HSE06 predicts that KCuSe in P-6m2 has an E_form of -0.84 eV per atom. vdW-DF-cx predicts that AlIn2ScN4 in R-3m, #166 (+2.4% biaxial strain in the (0001) plane) has an elastic strain energy of 17.41 meV per atom and a half-trace of the in-plane stress tensor (compression negative) of 9.730 GPa. r²SCAN predicts that MgSr2Sb2 in Cmc21, #36 (-2.4% uniaxial strain along [001]) has a computed lowest direct bandgap of 1.351 eV. HSE06 predicts that anti-ThCr2Si2-type BiGd2O2 (-2% biaxial strain in the (001) plane) has a density of states within about 0.2 eV of the Fermi energy of 0.101 states/eV per atom, a spin polarization near the Fermi level of -1.31 %, a highest spin moment of any atom of 6.926 μB, an elastic strain energy of 9.808 meV per atom and a half-trace of the in-plane stress tensor (compression negative) of -3.878 GPa. r²SCAN gives SnHfCu in P63mc, #186 (on the lattice of CuTiSn) a basal-plane resistivity due to electron-phonon scattering at 300 K of 62.96 μΩ cm, a c-axis electron-phonon resistivity at 300 K of 14.41 μΩ cm, an electron-phonon coupling strength λ of 0.307 and an electron mean free path λ (300 K) of 8.558 nm. r²SCAN predicts that ZnLi2GeTe4 in I-42m, #121 has an average volume per atom of 29.5 Å³/atom. r²SCAN gives ZnIr2Y2 in Immm, #71 an electron-phonon coupling strength λ of 0.441 and an electron mean free path λ (300 K) of 6.662 nm. AM05 predicts that Cu3Co2Pt in P-6m2, #187 has a density of states within about 0.2 eV of the Fermi energy of 0.898 states/eV per atom, a spin polarization near the Fermi level of -62.81 % and a highest spin moment of any atom of 1.804 μB. PBEsol gives W3NbCN3 in Amm2, #38 a θ_D from the mean sound velocity of 614.4 K. r²SCAN predicts that Ba2LaSbO6 in Fm-3m has a lowest zone-center optical phonon frequency (negative if imaginary) of -110.2 cm-1, a relative permittivity ε_r (electronic contribution, averaged over directions) of 3.996, a static refractive index n(0) averaged over directions of 1.999 and a Δn (n_e − n_o) of 0.000. As measured, unstrained CaTe (Fm-3m) has a volume of 31.93 Å³/atom (diffraction). PBEsol predicts that rock salt CaTe (-3.6% biaxial strain in the (001) plane) has an average volume per atom of 29.4 Å³/atom. OFR2 gives ordered CaS0.2Se0.8 in Immm, #71 an E_form of -2.18 eV per atom. r²SCAN gives Lu3GeS2 in P-3m1, #164 an E_form of -1.76 eV per atom. PBEsol predicts that InRbCs2I4 in P2/m, #10 has a Hill shear modulus of 5.07 GPa, a polycrystalline Young's modulus (Hill) of 13.36 GPa, a Hill-averaged Poisson ratio of 0.317, a polycrystalline longitudinal sound velocity of 2.151 km s⁻¹ and a shear sound speed (polycrystalline) of 1.114 km s⁻¹. PET-OMAD-S (machine-learned potential) predicts that ZnCdSeTe in Cc, #9 has an average volume per atom of 27.9 Å³/atom. rev-vdW-DF2 gives MoWSi2C4 in P3m1, #156 a computed energy gap of 0.00 eV.